ordered Mo0.5W0.5Se0.75S1.25 in No. 8
functional: HSE06+D3(BJ)
computed E_g: 1.20 eV

HfTi5N6 in No. 187
functional: optB86b-vdW
computed E_g: 0.00 eV

HfZrSnSe6 in No. 149, ε_biax = -1.5% in the (0001) plane, all other strains zero
functional: HSE06+D3(BJ)
computed E_g: 0.39 eV

ordered Rb0.25K0.5Na0.25Br in No. 10, ε_biax = +3% in the (001) plane, all other strains zero
functional: HSE03
computed E_g: 4.92 eV

Ag2Cu in No. 139
functional: TM
computed E_g: 0.00 eV

MgV2S6 in C2/m, +3% biaxial strain in the (001) plane
functional: TASK
computed E_g: 1.05 eV

wurtzite-derived Mg2PN3
functional: HSE06 hybrid DFT
computed E_g: 5.13 eV
measured: band gap = 5.0 eV (powder, diffuse reflectance)

SrO in No. 194
functional: GW (G0W0@r2SCAN)
computed E_g: 4.61 eV
measured: SrO (Fm-3m): band gap = 6.0 eV

BC8 Si, biaxially strained by +0.5% in the (111) plane
functional: HSEsol
computed E_g: 0.00 eV
measured: unstrained Si (BC8, Ia-3): band gap = 0.03 eV (direct)

Ag2PbSiS2Se2 in No. 5
functional: PBEsol0
computed E_g: 2.05 eV

CdAlSbSe in No. 160
functional: DFT (PBEsol)
computed E_g: 0.39 eV

ZrTi2Ni3Si3 in P3m1, +3% biaxial strain in the (0001) plane, other dimensions held
functional: HSE06 hybrid DFT
computed E_g: 0.79 eV

Li6PO5Br in No. 216
functional: HLE16
computed E_g: 6.81 eV

CrCuSi2Te6 in No. 146
functional: HSE06+D3(BJ)
computed E_g: 0.00 eV

In3GaBNP4 in Cm
functional: HSE06 hybrid DFT
computed E_g: 0.71 eV

ordered Ge0.5Si0.5O2 in No. 65, lattice fixed to that of SnSiO4
functional: HSE06 hybrid DFT
computed E_g: 3.05 eV